Cl2 Cs1 I1 [Pa3̄] / r2SCAN+rVV10 / volume 37.8 Å³/atom; vs experiment: Cl2 Cs1 I1 (R-3m): volume 35.27 Å³/atom (diffraction)
KAg3Se2 [P-3m1] / DFT-HSE06 / computed band gap 2.54 eV; vs experiment: KAg3Se2 (C2/m): band gap 1.0 eV (powder, UV-vis spectroscopy)
Bi1 Cl6 Cs2 Rb1 [Fm3̄m] / r2SCAN+rVV10 / density 3.43 g/cm³ / energy above competing phases 49 meV/atom / cohesive energy 3.19 eV/atom
Mn1 O16 Te1 Ti6 [Fmmm] / r2SCAN+U (remark: the magnetic order is undecided) / largest atomic moment 4.09 μB / magnetisation 0.00 T / lead of parallel spins over the best other order -1 meV per magnetic atom